Formula, Space group, Case, Functional, Remark, top zone-centre optical mode [1/cm], observed
orthorhombic SiSe2, Ibam, -, DFT-LDA, without LO-TO splitting, 503, "highest zone-centre phonon = 515 cm⁻¹ (bulk chain structure of edge-sharing tetrahedra, Raman)"
TaSiC2, "P-4m2, no. 115", -, PET-MAD-S 1.6 (machine-learned potential), without LO-TO splitting, 763, -
CrFeSi2, "Fm-3m, no. 225", -, GGA-PBEsol, without LO-TO splitting, 347, -
Ag3Hg, Pm-3m, -, r²SCAN, without LO-TO splitting, 140, -
SnGe2O6, "P-31m, no. 162", -, rigid-ion Morse (force field), without LO-TO splitting, 884, -
Ba5As2OTe, "P4/mmm, no. 123", -, GGA-PBEsol, doubtful: two programs disagree under PBEsol; without LO-TO splitting, 271, -
Ba2Na2Te2Se, C2/m, -, PET-OMat-S (machine-learned potential), without LO-TO splitting, 209, -
MoF6, Im-3m, at 6 GPa, vdW-DF, without LO-TO splitting, 773, -